Cu2SnP2Cl2 [Fmm2, no. 42], +2.4% uniaxial strain along [001], other dimensions held by PBE+D3(BJ) -> calculated electronic band gap 0.0 eV
NbWSSe3 [P3m1, no. 156], +1% biaxial strain in the (0001) plane, other dimensions held by PBE+D3(BJ) -> calculated electronic band gap 0.0 eV
VTaO4 [Cmc21, no. 36] by PBE -> formation energy -2.4 eV per atom
EuNi2As2 [I4/mmm, no. 139], +0.8% biaxial strain in the (001) plane by SevenNet-l3i5 (machine-learned potential) -> E(ε) − E(0) 0.630 meV atom⁻¹, half-trace of the in-plane stress tensor (compression negative) 0.757 GPa
TiPtSi2 [Pmn21], +1% biaxial strain in the (001) plane by PBE -> DOS near E_F (about ±0.2 eV) 0.382 states/eV per atom, E(ε) − E(0) 2.280 meV atom⁻¹, half-trace of the in-plane stress tensor (compression negative) 2.439 GPa
delta-molybdenum mononitride [P63mc, no. 186] by PBE+D2 -> volume 10 Å^3/atom; vs lab value: volume 10.01 Å³/atom (diffraction)
CsLiCdF4 [P4/mmm, no. 123], on the lattice of CsLiZnF4 by HSEsol -> calculated electronic band gap 5.0 eV
CsPb4As3 [P4/mmm, no. 123] by r²SCAN -> formation energy -0.2 eV per atom
ordered Zn0.5Hg0.5Br2, two-dimensional structure by HSE06@PBE -> calculated electronic band gap 3.2 eV
GeHfO4 [P21/m, no. 11] by PBEsol (remark: doubtful) -> orientationally averaged effective hole mass (harmonic average) 4.359 mₑ
MnP-type platinum monogermanide by PBEsol -> volume 16 Å^3/atom; vs lab value: volume 16.14 Å³/atom (diffraction)
VFe [Pm-3m] by PBEsol -> magnetization M 0.4 μB/atom; vs lab value: saturation moment per atom 0.49 μB (CuZn type, 0 K, ordered state)
ZrCrN2 [P-3m1], on the lattice of ZrMoN2 by PBEsol -> DOS near E_F (about ±0.2 eV) 0.561 states/eV per atom, spin polarisation of the electronic states near the Fermi level 5.50 %, maximum local spin moment 1.944 μ_B
Y2ScGaN4 [P4mm] by WC -> calculated minimum direct band gap 0.297 eV
Zn3As2O8 [C2/c, no. 15], on the lattice of Zn3P2O8 by vdW-DF2 -> calculated minimum direct band gap 2.280 eV
Nb2TiVSe8 [C2/m, no. 12], +1.5% biaxial strain in the (001) plane by LDA -> calculated electronic band gap 0.0 eV
SnBrI, two-dimensional structure, on the lattice of PbBrI by PBEsol (remark: doubtful) -> conduction band minimum below the vacuum level 4.0 eV
strontium zirconate [P4mm, no. 99], at 5 GPa by PBEsol -> D_calc 5.498 g/cc, avg. NN distance r_NN 2.144 Å, d_min(Zr–any atom) 1.991 Å; vs lab value: SrZrO3 (Pnma) at ambient pressure: density 5.48 g/cm³
silver zinc tin sulfide [I-42m, no. 121], +3.6% shear strain between [110] and [001] by PBE (remark: without LO-TO splitting) -> highest-frequency Γ mode without LO–TO splitting 316 1/cm
Cs2SnBr3I3 [R3m], +2% biaxial strain in the (11-20) plane, other dimensions held by r²SCAN -> E(ε) − E(0) 2.062 meV atom⁻¹, half-trace of the in-plane stress tensor (compression negative) 0.411 GPa
In2Ga2As3Bi [P3m1, no. 156] by PBEsol -> volume 28 Å^3/atom
zinc-blende ZnS [F-43m] by PBEsol -> Poisson's ratio from the Hill-averaged bulk and shear moduli 0.307, longitudinal wave velocity of the polycrystalline aggregate 5.442 km s⁻¹, aggregate shear-wave velocity V_S 2.869 km s⁻¹, Debye temperature derived from elastic moduli 356.3 K; vs lab value: Poisson's ratio 0.29 (sphalerite, CVD material), longitudinal speed of sound 5.51 km/s (β), transverse speed of sound 2.56 km/s (sphalerite), Debye temperature 352 K (sphalerite, 77 K)
ordered AlP0.75As0.25 [P-4m2, no. 115] by PET-OMat-S+D3(BJ) (machine-learned potential) -> formation energy -0.5 eV per atom
rutile tin dioxide [P42/mnm, no. 136], -1% biaxial strain in the (001) plane by rigid-ion Morse (force field) -> E(ε) − E(0) 3.115 meV atom⁻¹, half-trace of the in-plane stress tensor (compression negative) -4.223 GPa
Al2B3N5 [C2] by GW (G₀W₀@PBE) -> calculated minimum direct band gap 5.300 eV
Au4InBi [P-6m2, no. 187], at 8 GPa by PBEsol -> DOS near E_F (about ±0.2 eV) 0.342 states/eV per atom
zinc germanium nitride [P-6m2, no. 187] by PBEsol+D3(BJ) (remark: doubtful) -> DOS near E_F (about ±0.2 eV) 0.316 states/eV per atom
CsNaF2 [P4/mmm] by PBE+D3 -> formation energy -2.7 eV per atom
Pb3CdSn2Te6 [Cmmm] by r²SCAN -> D_calc 7.294 g/cc, avg. NN distance r_NN 3.131 Å, unit-cell parameter a 6.433 Å, unit cell dimension b 19.13 Å, cell length c 6.426 Å, mean bond length between the Te site and its 6 nearest neighbours 3.207 Å
CdO [F-43m], -2% biaxial strain in the (110) plane by LDA -> lowest optical-branch frequency at the BZ center (negative for an imaginary mode) 350.3 1/cm
Na3Cl2F [I4/mmm, no. 139] by PBE+D3(BJ) -> orientationally averaged electronic relative permittivity ε_r,∞ 2.339, long-wavelength index of refraction (isotropic average) 1.529, Δn (n_e − n_o) -0.020
germanium monosulfide [Fm-3m, no. 225] by MACE-MPA-0 (machine-learned potential) (remark: doubtful: it includes the strain energy of another functional's geometry) -> formation energy -0.2 eV per atom; vs lab value: GeS (orthorhombic, Pnma): formation enthalpy -69 kJ/mol